Simulation summary

| formula | symmetry | system | theory | remark | highest phonon wavenumber at q = 0 (without LO–TO splitting) [cm⁻¹] | measured |
|---|---|---|---|---|---|---|
| tetragonal Ge₉Si | #119 | - | PBEsol | without LO-TO splitting | 388 | - |
| trigonal magnesium zinc oxide MgZnO₂ | #156 | +2.4% biaxial strain in the (0001) plane | PET-OMat-S+D3(BJ) (machine-learned potential) | without LO-TO splitting | 516 | - |
| ZnGeI₆ | - | 2D form | PET-OMAD-S (machine-learned potential) | without LO-TO splitting | 190 | - |
| orthorhombic Al₂GaAsSb₂ | #44 | at 6 GPa | LDA | without LO-TO splitting | 395 | - |
| hexagonal Cu₃Sn intermetallic | #194 | +3% uniaxial strain along [1-100] | LDA | doubtful: the k-mesh, or the interpolation on it, may be too coarse; without LO-TO splitting | 232 | - |
| FeCoPtNi | Pmmm | - | PET-OMat-S (machine-learned potential) | without LO-TO splitting | 239 | - |
| rhombohedral TaSiC₂ | #160 | - | PET-OMat-S (machine-learned potential) | without LO-TO splitting | 722 | - |
| cubic YHF | #216 | at 4 GPa | MACE-MPA-0 (machine-learned potential) | without LO-TO splitting | 894 | - |
| zinc-blende ZnO | - | -1.5% biaxial strain in the (110) plane | WC | without LO-TO splitting | 402 | ZnO (P63mc): highest zone-centre phonon = 552 cm⁻¹ (the silent B1 mode, at 10 K, by inelastic neutron scattering, on a single crystal) |
| W2Pt | Fm-3m | on the lattice of W2Ni | r2SCAN | without LO-TO splitting | 203 | - |
| orthorhombic palladium cobalt silicide Pd₃Co₃Si₂ | #47 | - | SevenNet-l3i5 (machine-learned potential) | without LO-TO splitting | 296 | - |
| ZnMgPI | - | 2D form, +3% uniaxial strain in its plane, at right angles to a shortest lattice vector, other dimensions held | MACE-MPA-0+D3(BJ) (machine-learned potential) | without LO-TO splitting | 379 | - |
| WSSe | - | 2D form, -2% biaxial strain in its plane | PBEsol | without LO-TO splitting | 427 | - |
| tetragonal SnMg₂SiN₄ | #82 | -1.6% uniaxial strain along [001] | PBE | without LO-TO splitting | 752 | - |
| Cr3PO7 | R3m | - | PBEsol | without LO-TO splitting | 1075 | - |
| rhombohedral Sb₂SSeTe | #160 | - | PBE+D3(BJ) | without LO-TO splitting | 212 | - |
| trigonal GeTi₃O₈ | #149 | -3% uniaxial strain along [0001] | r2SCAN | without LO-TO splitting | 1060 | - |
| cubic perovskite ZrPbO₃ | - | - | PBE | doubtful; without LO-TO splitting | 513 | - |
| CdHgZnTe3 | P3m1 | - | PET-MAD-S 1.6 (machine-learned potential) | without LO-TO splitting | 177 | - |
| trigonal Al₂CS | #156 | - | PBEsol | without LO-TO splitting | 729 | - |
| Pd2Zn3 | P4/mmm | - | LDA | without LO-TO splitting | 222 | - |
| La2NiGaSb4 | P-4m2 | - | PET-OMat-S (machine-learned potential) | without LO-TO splitting | 172 | - |
| monoclinic bismuth indium phosphide BiInP₂ | #8 | - | PET-OMat-S (machine-learned potential) | without LO-TO splitting | 288 | - |
| α-quartz SiO2 | P3221 | -3.6% uniaxial strain along [0001], other dimensions held | PBE | without LO-TO splitting | 1127 | unstrained SiO2 (P3221): highest zone-centre phonon = 1157 cm⁻¹ (1.5 K, infrared reflectivity fit) |